Simulation summary

| Crystal | Symmetry | System | Theory | Remark | Result | observed |
|---|---|---|---|---|---|---|
| Ru4AlGe3(01-12) | R3, No. 146 | - | DFT (r2SCAN) | - | surface energy 2.12 J/m² | - |
| MgGa2H8 | P-3m1, No. 164 | - | r2SCAN+rVV10 | - | density 2.15 g/cm³; energy above competing phases 66 meV/atom; cohesive energy 2.43 eV/atom | - |
| Mg8Sc15IrO32 | R-3m, No. 166 | - | r2SCAN0 | - | calculated band gap 5.37 eV | - |
| M'-LuTaO4 | P2/c | Na on Lu's site | the study of a defect (r2SCAN, against HSE06's band edges) | - | defect's formation energy in mid-gap, under the growth that favours it 0.64 eV | - |
| K3Mn2O8 | P21/m, No. 11 | - | hybrid DFT (HSE06) | - | volume 16.3 Å³ per atom | - |
| NaSbSe2 | R-3m, No. 166 | - | r2SCAN+rVV10 | - | formation energy -0.73 eV per atom | - |
| Nb6InAl(211) | Pm-3, No. 200 | - | DFT (r2SCAN) | - | surface energy 2.02 J/m² | - |
| ThRh5As2 | Immm, No. 71 | - | DFT (r2SCAN) | - | formation energy -0.74 eV per atom | - |
| Ba2Si5N8 | Pmn21, No. 31 | - | hybrid DFT (HSE06) | - | least vertical distance from the electrons' band to the next, near its edge, in HSE06, up to 5 eV 0.12 eV | - |
| CaAl2Ge2(10-11) | P-3m1, No. 164 | slab: large | BEEF-vdW, on RPBE's structures | - | adsorption energy of O by BEEF-vdW -1.00 eV | - |
| LiLa3Ga10 | Pmmm | - | r2SCAN+rVV10 | - | formation energy -0.62 eV per atom | - |
| CaCu2Si | P63/mmc | - | DFT (r2SCAN) | - | density 4.57 g/cm³; energy above competing phases -2 meV/atom; cohesive energy 3.98 eV/atom; states at Fermi level 0.30 per eV per atom | - |
| Ba2HoTaO6 | I4/m | (001) surface | DFT (r2SCAN) | with the H2O split | adsorption energy of H2O on a metal or metalloid ion -1.59 eV; adsorption energy of CO on a metal or metalloid ion less that of H2O 1.14 eV | - |
| gamma-pentaniobium trisilicide | - | isolated Ni solute atom | DFT (PBEsol) | - | heat of solution of Ni on Si's site 0.07 eV; heat of solution of Ni on Si's site at saturation 0.79 eV; change of volume by one atom of Ni on Si's site -1.2 Å³ | - |
| Pb2SnO4 | P42/mbc | (110) surface | r2SCAN+rVV10 | - | ionization potential 5.02 eV | - |
| Ba5As2O2 | Ima2 | - | r2SCAN+rVV10 | - | shear modulus 17 GPa; Young's modulus 46 GPa | - |
| Ti5VC6 | C2/m, No. 12 | - | DFT (r2SCAN) | - | bulk modulus 273 GPa | - |
| Nb3B4 | Immm | - | DFT (r2SCAN) | - | shear modulus 215 GPa; Young's modulus 514 GPa | - |
| Pt2MnSi | Cmcm | (130) surface | DFT (r2SCAN) | - | surface energy 1.39 J/m² | - |
| pyrochroite Mn(OH)2 | P-3m1 | - | r2SCAN+U+rVV10 | - | largest atomic moment 4.29 μB; magnetisation 0.00 T; lead of parallel spins over the best other order -3 meV per magnetic atom | ordered moment = 4.95 μB (for Mn, at a low temperature) |
| Al4SbAs3 | P-43m | (110) surface | r2SCAN+rVV10 | - | semilocal electron affinity 4.34 eV; semilocal ionisation energy 5.39 eV | - |
| BaSr2V2O8 | R-3m, No. 166 | - | r2SCAN+U | - | calculated band gap 4.15 eV | - |
| BaGaN | Cmcm | - | r2SCAN+rVV10 | - | density 5.48 g/cm³; energy above competing phases 55 meV/atom; cohesive energy 4.04 eV/atom; states at Fermi level 0.23 per eV per atom | - |
| Pr2PdO4 | Cmce, No. 64 | - | r2SCANh | - | density 7.29 g/cm³ | - |